Calculated properties

orthorhombic Sc2Se3 (Pnma, #62), (010) facet, film 5.7 angstroms in thickness by HSE06 -> electron affinity 4.2 eV
ZrTiSe4 (P2/m), sheet, 3 layers by PBE+SOC -> computed band gap 0.0 eV
hexagonal NbS2Se2W (P-6m2, #187), neutral selenium monovacancy (V_Se), simulation box of 24 atoms by GFN1-xTB (tight binding) -> density of states within about 0.4 eV of the Fermi level 0.474 states/eV per atom
monoclinic ordered Ge0.5Si0.5O2 (P21, #4), (001) facet, film 14.3 angstroms in thickness by PBE0@PBE -> computed band gap 5.3 eV
D022 Pd3Ta by PBE -> volume 16 Å³/atom; vs lab value: volume 15.01 Å³/atom (diffraction)
triclinic N2OSiTi (P1, #1), neutral titanium monovacancy (V_Ti), relative to the pure elements, supercell of 30 atoms by MACE-MPA-0 (machine-learned potential) -> defect formation energy 9.9 eV
o-HfO2 (Pca21, #29) by PBE0@PBE -> computed smallest direct gap 7.283 eV; vs lab value: HfO2 (monoclinic, P21/c): smallest direct gap 5.61 eV (powder, 300 K, diffuse reflectance)
monoclinic BaCuO3Sr (C2/m, #12), (100) facet, film 13.0 angstroms in thickness by MACE-MPA-0 (machine-learned potential) -> surface energy 0.4 J/m2
scheelite-type AsO4Y, hafnium replacing yttrium (Hf_Y), substituted fraction x = 1/4 by HSE06@PBE -> computed widest gap near the Fermi level 2.499 eV, computed gap between filled and empty levels 1.593 eV, net spin moment of the cell 1 μB, largest spin moment on one atom 0.238 μB
rhombohedral La5O9Y (R3, #146), nitrogen replacing oxygen (N_O) (site 2 of 5), substituted fraction x = 1/18 by MACE-MPA-0 (machine-learned potential) -> substitution energy 4.6 eV
IrPtAl2 (P4/mmm) by PW91 -> density of states within about 0.4 eV of the Fermi level 0.243 states/eV per atom
As2CdGe, film with its surfaces parallel to the (110) planes, roughly 8 angstroms thick, using the ordered phase's crystallographic axes, outermost arsenic atoms replaced by bismuth by PBE+D3 -> computed band gap 0.4 eV